## Ru₄RhPt₃ (P4mm, no. 99), (110) face, t_film = 9.5 Å
DFT-r2SCAN results
vacuum work function: 5.18 eV

## As₂Se₃, substitutional S impurity at the Se site (SSe) (3-fold site) in a sheet, 1 out of 27
DFT-HSE06 results
ionisation energy: 5.72 eV

## BaIrGeO₆ (P312, no. 149), (112̄0) face, t_film = 5.1 Å
MACE-MPA-0 (machine-learned potential) results
remark: not the ground state
E_surf: 0.60 J/m^2

## MgY₂Zn₄ (C2/m, no. 12)
PET-MAD-S 1.6 (machine-learned potential) results
volume: 19.9 A^3/atom

## InAl₄P₂Sb₃ (Cm, no. 8)
MS2 results
remark: doubtful: it includes the strain energy of another functional's geometry
heat of formation: -0.33 eV atom⁻¹

## Sn₂TiO₄ (P4₂/mbc, no. 135)
DFT-r2SCAN results
cell length a: 8.534 angstrom
c lattice constant: 5.922 angstrom
measured: a = 8.492, c = 5.923 Å (X-ray diffraction)

## ScFeCo₂Sb₂ (Pmn2₁, no. 31), (100) face, t_film = 8.3 Å
PBEsol+DMFT results
largest lasting magnetic moment of any d shell in the paramagnetic regime: 2.417 μB
largest instantaneous d-shell magnetic moment: 2.670 μB

## In₄GaAs₃Sb₂ (R3m, no. 160)
DFT-HSE06 results
computed electronic gap between occupied and empty levels: 0.000 eV